{"compound": "CaAl2O4", "space_group": "P21/m", "method": "GW (G₀W₀@r²SCAN)", "calculated band gap [eV]": 7.75}
{"compound": "CdAsP", "space_group": "I212121", "system": "temperature: 600, bands: hse06, carriers: electrons, doping: 19", "method": "r²SCAN's bands fitted to HSE06's (with spin-orbit coupling)", "band gap of the bands used, in HSE06 with spin-orbit coupling [eV]": 1.17}
{"compound": "CrB-type CaSi", "space_group": "Cmcm", "method": "phonons alone in r²SCAN, at 300 K", "mean free path of electrons at 300 K in r2SCAN [nm]": 9.4}
{"compound": "CaFeN", "space_group": "P4/mmm", "method": "r2SCAN", "density [g/cm³]": 3.89, "energy above competing phases [meV/atom]": 55, "cohesive energy [eV/atom]": 4.54, "states at Fermi level [per eV per atom]": 0.09}
{"compound": "ZrMo2O8", "space_group": "C2/c", "method": "vdW-DF3-opt2", "energy of formation [eV/atom]": -2.50}
{"compound": "Y3ScO6", "space_group": "Ia-3", "system": "temperature: 300", "method": "HSE06", "lattice thermal conductivity in its best direction at 300 K by the Boltzmann equation in HSE06 [W/(m K)]": 8.26, "mean lattice thermal conductivity with one isotope of each element at 300 K by the Boltzmann equation in HSE06 [W/(m K)]": 8.27, "share of the heat-carrying phonons' scattering that is by four-phonon collisions at 300 K by the Boltzmann equation in HSE06 [%]": 2.0, "free path beyond which half of the heat is carried at 300 K by the Boltzmann equation in HSE06 [nm]": 66.6, "lattice thermal conductivity along a at 300 K by the Boltzmann equation in HSE06 [W/(m K)]": 8.26, "lattice thermal conductivity along b at 300 K by the Boltzmann equation in HSE06 [W/(m K)]": 8.26}
{"compound": "(1 0 0)-oriented beta-BiTaO4 surface", "method": "r2SCAN", "surface energy [J/m2]": 0.67}
{"compound": "(0 1 5)-oriented Sc6Ag5 surface", "space_group": "Immm", "method": "r2SCAN", "work function [eV]": 3.19}
{"compound": "ilmenite-type MgGeO3", "space_group": "R-3", "method": "r2SCAN", "bulk modulus [GPa]": 188, "observed": "bulk modulus 195 GPa (ilmenite)"}
{"compound": "Ni5O6", "space_group": "C2/m", "method": "r²SCAN+U", "remark": "the magnetic order is undecided", "net moment [μB/atom]": 0.00}
{"compound": "Ni4(SeO3)2ClF3", "space_group": "Pc", "method": "r2SCAN", "energy of formation [eV/atom]": -1.34}
{"compound": "(2 1 0)-oriented ordered In0.5Ga0.5As0.25P0.75 surface", "space_group": "C2", "method": "r2SCAN", "surface energy [J/m2]": 0.75}
{"compound": "Fe4CoCu", "space_group": "P3m1", "method": "r2SCAN", "largest atomic moment [μB]": 2.94, "magnetisation [T]": 2.12, "size of the spin polarisation at Fermi level [%]": 53, "lead of parallel spins over the best other order [meV per magnetic atom]": 82}
{"compound": "marcasite-type RuTe2", "method": "Boltzmann transport at a constant relaxation time (r²SCAN's bands fitted to HSE06's, with spin-orbit coupling)", "peak power factor with electrons at 600 K for 10 fs [μW/(cm K²)]": 84.2, "peak power factor with electrons at 600 K for 10 fs along the best axis [μW/(cm K²)]": 99.3, "peak power factor with holes at 600 K for 10 fs [μW/(cm K²)]": 12.7, "peak power factor with holes at 600 K for 10 fs along the best axis [μW/(cm K²)]": 15.2, "conductivity mass with 10²¹ electrons per cm³ at 600 K [mₑ]": 0.89, "Seebeck coefficient with 10²¹ electrons per cm³ at 600 K from the bands alone [μV/K]": -163}
{"compound": "NaCr(SeO3)2", "space_group": "P3", "method": "r²SCAN+U", "shear modulus [GPa]": 28.5, "Young's modulus [GPa]": 69.8}
{"compound": "Ti3NbB3O13", "space_group": "R3", "method": "r2SCAN", "net moment [μB/atom]": 0.00}